Computed values

trigonal Na2ThF6 in P321; HSE06; theoretical band gap: 9.1 eV
monoclinic MoSi2O6 in C2/c; Boltzmann equation in r²SCAN+U (remark: without scattering by spins); κ_L,max/κ_L,min (r2SCAN+U, 300 K): 1.87; smallest principal value of the r2SCAN+U lattice thermal conductivity tensor at 300 K: 3.43 W m⁻¹ K⁻¹; r2SCAN+U BTE lattice thermal conductivity κ_lat at 300 K, averaged over x, y and z: 4.73 W m⁻¹ K⁻¹
rhombohedral Cd2MnSnO6 in R3; r²SCAN; net magnetization: 0.0 Bohr magnetons per atom
Cu3Au-type HfRh3, (111) face; r²SCAN; work function Φ: 4.5 eV
tetragonal Hg2SnSiP4 in I-4; HSE06, on the structure from r²SCANh; ε_∞ (HSE06): 11.58
orthorhombic ScTi2N in Cmmm; r²SCAN, from the optical spectrum; plasma frequency ω_p of the free electrons: 3.72 eV
ZrOTe in P4/nmm, temperature: 300, mass of: O, mass: 128.0; Boltzmann equation in r²SCAN+rVV10, with O's mass set to 128; orientation-averaged phonon thermal conductivity at 300 K from the Boltzmann transport equation using r²SCAN and a modified mass for one element: 7.73 W m⁻¹ K⁻¹; lattice thermal conductivity along the most conductive direction at 300 K (BTE, r2SCAN, atomic mass of one element changed): 10.67 W m⁻¹ K⁻¹; r2SCAN BTE phonon thermal conductivity κ_ph in the direction of poorest heat conduction at 300 K, with one element assigned a different mass: 1.86 W m⁻¹ K⁻¹; r2SCAN-BTE phonon thermal conductivity anisotropy factor (highest/lowest direction) at 300 K after changing the atomic mass of one element: 5.73; direction-averaged κ_L at 300 K without isotope scattering (r2SCAN phonon BTE, modified atomic mass for one element): 7.82 W m⁻¹ K⁻¹; mean fractional linewidth ⟨Γ/ω⟩ at T = 300 K from the phonon BTE (r2SCAN, one element assigned a different mass): 1.46 %
monoclinic CsCu3TiSe4 in P21/m; r²SCAN's bands fitted to HSE06's (with spin-orbit coupling); E_g used (HSE06+SOC, < 0 for band overlap): 2.11 eV
Rh2O3(II)-type indium oxide; r²SCAN with independent particles and HSE06's gap; spread in the absorption edge across light polarizations: 0.05 eV; IPA optical dielectric constant: 4.22; photovoltaic efficiency limit for an absorber thickness of 500 nm: 4.6 %; absorption coefficient at 589 nm: 0.00 per μm; vs experimental value: In2O3 (Ia-3): electronic permittivity 4.08 (single crystal)
calcium ferrite-type MgAl2O4 in Pnma; r²SCAN0; E_f: -3.2 eV per atom; vs experimental value: MgAl2O4 (spinel, Fd-3m): formation enthalpy -2299.1 kJ/mol (298.15 K, about 15% inversion)
orthorhombic MnFe4 in Fmmm; r²SCAN; E_f: 0.1 eV per atom
monoclinic Ba2Ag2Sn in C2/c, (11-3) face; r²SCAN+rVV10; work function Φ: 2.8 eV
monoclinic La4CoNi in P21/m, (021) face, non-spin-polarized; r²SCAN; work function Φ: 2.5 eV
triclinic CsSb2S4 in P-1; HSE06; theoretical band gap: 1.9 eV; vs experimental value: optical gap 2.05 eV (at an unstated temperature)
monoclinic LaZnAl in C2/m; phonons alone in r²SCAN, at 300 K; electron MFP at 300 K (r²SCAN, incl. SOC correction if any): 7.8 nm; phonon contribution to the electrical resistivity at 300 K at the r2SCAN level, with any spin-orbit coupling (SOC) correction included: 59.34 μΩ-cm
NaLiMgGe in F-43m; r²SCAN+rVV10; D_calc: 2.88 g/cm^3; signed distance to the hull of all other phases (positive above): 44 meV/atom; E_coh per atom: 2.42 eV per atom
CoAs2O6 in P-31m; r²SCAN+U; shear modulus: 86 GPa; Young's modulus: 221 GPa
monoclinic CuIn5Te8 in C2; r²SCAN+rVV10; bulk elastic modulus: 30 GPa
hexagonal titanium monosulfide in P-6m2; r²SCAN; spectrally averaged (400–700 nm) volume-normalised absorption of a small nanosphere in water: 14.6 μm² per μm³
rhombohedral gallium fluoride in R-3c; r²SCAN; lattice contribution to the thermal conductivity along a at 300 K (Boltzmann transport, r2SCAN functional): 10.00 W m⁻¹ K⁻¹; b-axis lattice thermal conductivity at 300 K from the Boltzmann transport equation with r2SCAN: 10.00 W m⁻¹ K⁻¹; lattice thermal conductivity κ_L in the c direction at 300 K from the phonon BTE with the r2SCAN functional: 15.35 W m⁻¹ K⁻¹; phonon mean free path at 50% cumulative lattice thermal conductivity at 300 K (BTE, r2SCAN): 24.8 nm; isotopically pure average lattice thermal conductivity at 300 K (r2SCAN, BTE): 11.82 W m⁻¹ K⁻¹; four-phonon contribution to the total scattering rate of heat-carrying phonons at 300 K (BTE, r2SCAN): 7.1 %
rhombohedral LiSbTe2 in R-3m; r²SCAN+rVV10; shear modulus: 22 GPa; Young's modulus: 55 GPa
orthorhombic ZnAlPSe in Pca21, temperature: 300; Boltzmann equation in r²SCAN+rVV10; average κ_L at 300 K (BTE, r2SCAN): 13.69 W m⁻¹ K⁻¹; κ_lat along the lowest-conductivity axis (T = 300 K, BTE, r²SCAN): 12.01 W m⁻¹ K⁻¹; κ_ph anisotropy ratio (max/min, 300 K, r2SCAN-BTE): 1.36; mean ratio of phonon line width to phonon frequency at 300 K (DFT-BTE, r2SCAN): 0.80 %; Wigner coherence term as a fraction of the total lattice thermal conductivity at 300 K (r2SCAN, Boltzmann transport): 1.00 %
Na2ZnSiTe4 in I-42m; r²SCAN+rVV10; bulk elastic modulus: 27 GPa
Hf3O3N2 in Cmcm, (110) surface; r²SCAN; E_surf: 1.2 J/m^2
tetragonal Ta2Se in P4/nmm; r²SCAN+rVV10, from the optical spectrum; plasma frequency ω_p of the free electrons: 2.88 eV
KBiCu2S3 in P-1; r²SCAN+rVV10; net magnetization: 0.0 Bohr magnetons per atom
tetragonal Cd2GeSiP4 in I-4; strained cells' levels (r²SCAN, without spin-orbit coupling); hole deformation potential Ξ_h: 1.0 eV
orthorhombic cesium tetrafluoroaurate in Immm; PBE0; high-frequency dielectric constant: 2.28; lowest Γ-point optical vibrational wavenumber: -4 cm^-1; maximum phonon frequency ω_max at Γ (with NAC): 640 cm^-1
Laves phase CsBi2 in Fd-3m; r²SCAN+rVV10; D_calc: 8.05 g/cm^3; signed distance to the hull of all other phases (positive above): -42 meV/atom; E_coh per atom: 2.36 eV per atom; N(E_F): 0.43 per eV per atom
Ba6Rh2Ag in C2/m; r²SCAN; shear modulus: 6 GPa; Young's modulus: 15 GPa
Hf4GaSi in P4/mcc, (112) surface; r²SCAN; work function Φ: 3.6 eV
trigonal Sr2SF2 in P-3m1; r²SCAN; volume per atom: 21 Å^3/atom